Calculated properties

Task: estimate the DFT-PBEsol result for LiBaBi in P63/mmc, hexagonal (remark: without LO-TO splitting).
Answer: highest phonon wavenumber at q = 0 (without LO–TO splitting) 319 cm-1

Task: estimate the DFT-PBEsol result for orthorhombic lanthanum scandium oxide in Pnma, orthorhombic ((001) in-plane biaxial strain of -0.8%) (remark: without LO-TO splitting).
Answer: highest phonon wavenumber at q = 0 (without LO–TO splitting) 671 cm-1

Q: What does MACE-MPA-0 (machine-learned potential) give for TiMnRhSn in F-43m, cubic (keeping the TiMnCoSn lattice) (remark: without LO-TO splitting)?
A: The highest phonon wavenumber at q = 0 (without LO–TO splitting) is 253 cm-1.

Task: estimate the MACE-MPA-0 (machine-learned potential) result for Cs3AgBr2 in I4/mmm, tetragonal (remark: without LO-TO splitting).
Answer: highest phonon wavenumber at q = 0 (without LO–TO splitting) 66 cm-1

Q: What does optB88-vdW give for 3R-niobium(IV) selenide in R3m, rhombohedral (remark: without LO-TO splitting)?
A: The highest phonon wavenumber at q = 0 (without LO–TO splitting) is 268 cm-1.

Q: What does DFT-PBEsol give for La2Mn2O3S2 in I4/mmm (on the lattice of La2Fe2O3S2) (remark: without LO-TO splitting)?
A: The highest phonon wavenumber at q = 0 (without LO–TO splitting) is 556 cm-1.

When unstrained SrMoO4 (I41/a) is measured, the highest zone-centre phonon is 887 cm⁻¹ (powder, Raman).
Task: estimate the DFT (r2SCAN) result for scheelite-type strontium molybdate(VI) ((001) in-plane biaxial strain of +0.75%) (remark: without LO-TO splitting).
Answer: highest phonon wavenumber at q = 0 (without LO–TO splitting) 899 cm-1

Task: estimate the DFT (r2SCAN) result for Ir3PtSn8 in Pm-3m, cubic (remark: without LO-TO splitting).
Answer: highest phonon wavenumber at q = 0 (without LO–TO splitting) 180 cm-1

Task: estimate the hybrid DFT (HSE06) result for PbZnTe2 in P-4m2 (on the lattice of HgZnTe2) (remark: without LO-TO splitting).
Answer: highest phonon wavenumber at q = 0 (without LO–TO splitting) 220 cm-1

Q: What does hybrid DFT (HSE06) give for MgHfZnGa in Pmmm, orthorhombic (+2.25% biaxial (010) strain at constant perpendicular cell length) (remark: without LO-TO splitting)?
A: The highest phonon wavenumber at q = 0 (without LO–TO splitting) is 278 cm-1.

Q: What does hybrid DFT (HSE06) give for BaSrCrTaO6 in F-43m, cubic (remark: not the ground state; without LO-TO splitting)?
A: The highest phonon wavenumber at q = 0 (without LO–TO splitting) is 848 cm-1.

Measurements on unstrained SnSb2Te4 (rhombohedral septuple-layer, R-3m) find a highest zone-centre phonon of 162.4 cm⁻¹ (single crystal, 300 K, Raman).
Task: estimate the rVV10 result for SnSb2Te4 in R-3m, rhombohedral (uniaxially strained by -1.5% along [1-100]) (remark: without LO-TO splitting).
Answer: highest phonon wavenumber at q = 0 (without LO–TO splitting) 155 cm-1